cubic cobalt disilicide (331) (space group #225) (outer planes as cut: Si/Co/Si/Si at depths of 0.0/0.3/0.6/1.2 Å) was studied in RPBE//rev-vdW-DF2 (remark: not checked against measurements), where its work function equals 4.78 eV. In the lab, CoSi2 (Fm-3m) shows a work function of 4.62 eV (polycrystal). The (100) surface of NiSi2 (space group Fm-3m) (outer planes as cut: Si2/Ni/Si2/Ni at depths of 0.0/1.4/2.7/4.1 Å) was studied in optB88-vdW//rev-vdW-DF2 (remark: not checked against measurements), where its work function equals 4.95 eV. As measured, NiSi2 (Fm-3m) has a work function of 5.03 eV. hexagonal tantalum disilicide (10-12) (space group #181) (outer planes as cut: TaSi/Ta/TaSi/Si at depths of 0.0/0.5/0.9/1.3 Å) was studied in optB88-vdW//rev-vdW-DF2 (remark: not checked against measurements), where its work function equals 4.19 eV. In experiments on TaSi2 (P6222), the work function is 4.71 eV (298 K). Sn-doped Rh(111) with 0.25 ML Sn substituted in the surface layer was studied in r2SCAN+rVV10 (remark: the slab's magnetism may be an artefact; the added element's arrangement is assumed), where its work function equals 4.89 eV. I/Ir(111) at 0.25 ML coverage was studied in r2SCAN+rVV10 (remark: the slab's magnetism may be an artefact; the added element's arrangement is assumed), where its work function equals 4.22 eV. orthorhombic dinickel silicide (102) (space group #62) (outer planes as cut: Si/Si/Si/Ni at depths of 0.0/0.1/0.2/0.4 Å, axes: 5.0 × 3.7 × 7.0 Å) was studied in optB88-vdW//rev-vdW-DF2 (remark: not checked against measurements), where its work function equals 4.88 eV. Measurements on Ni2Si (Pnma) find a work function of 4.94 eV. Within LDA on rescaled PBEsol geometries, cubic copper (112) (space group #225) (miscut from (111), without reconstruction) (remark: not checked against measurements) is found to have a work function of 4.90 eV. When it is measured, the work function is 4.53 eV (single crystal, (112) face, photoelectric yield). Within r2SCAN+rVV10 on rescaled PBEsol geometries, the (2 2 -1) surface of molybdenum disilicide (C11b structure, unreconstructed, vicinal to (110), lowest-energy edge termination in PBEsol at midway chemical potentials, whose least coordinated atom is Si with 5 neighbours, with 1 more Si atom per period than the crystal and its terraces would have) (remark: not checked against measurements) is found to have a work function of 4.27 eV. Within r2SCAN+rVV10, Ta-doped Co(0001) with 0.25 ML Ta substituted in the surface layer (remark: the added element's arrangement is assumed) is found to have a work function of 4.91 eV. Within optB88-vdW//rev-vdW-DF2, hexagonal WAl₅ (10-11) (space group #182) (outer planes as cut: Al/Al/W/Al at depths of 0.0/0.3/0.6/1.0 Å) (remark: not checked against measurements) is found to have a work function of 4.31 eV. Within r2SCAN+rVV10//rev-vdW-DF2, orthorhombic platinum silicide (101) (space group #62) (outer planes as cut: Si/Si/Si/Si at depths of 0.0/0.7/1.5/2.2 Å, axes: 5.7 × 3.6 × 6.0 Å) (remark: not checked against measurements) is found to have a work function of 5.01 eV. Experiment gives PtSi (Pnma) a work function of 5.4 eV (300 K). Within RPBE, 2 ML of pseudomorphic Nb on Ta(110) (remark: the added element's arrangement is assumed) is found to have a work function of 4.33 eV. The (701) surface of Al (space group Fm-3m) (unreconstructed, vicinal to (100)) was studied in GGA-PBEsol (remark: not checked against measurements), where its work function equals 4.26 eV. As measured, Al (Fm-3m) has a work function of 4.08 eV (approximate, electrode metal). The (3 2 -1) surface of WSi2 (C11b structure, unreconstructed, vicinal to (110), third lowest-energy edge termination in PBEsol at midway chemical potentials, whose least coordinated atom is W with 5 neighbours, with 1 fewer Si atom per period than the crystal and its terraces would have) was studied in r2SCAN+rVV10 on rescaled PBEsol geometries (remark: not checked against measurements), where its work function equals 4.03 eV. The (100) surface of HfSi (space group Pnma) (outer planes as cut: Hf/Hf/Si/Si at depths of 0.0/1.0/1.9/2.5 Å, axes: 6.9 × 3.8 × 5.2 Å) was studied in RPBE//rev-vdW-DF2 (remark: not checked against measurements), where its work function equals 3.56 eV. Within rev-vdW-DF2, the (011) surface of NiSi (space group Pnma) (outer planes as cut: Ni2/Ni2/Si2/Si2 at depths of 0.0/0.4/1.1/2.1 Å, axes: 5.2 × 3.4 × 5.6 Å) (remark: not checked against measurements) is found to have a work function of 4.81 eV. When NiSi (Pnma) is measured, the work function is 4.84 eV (approximate value).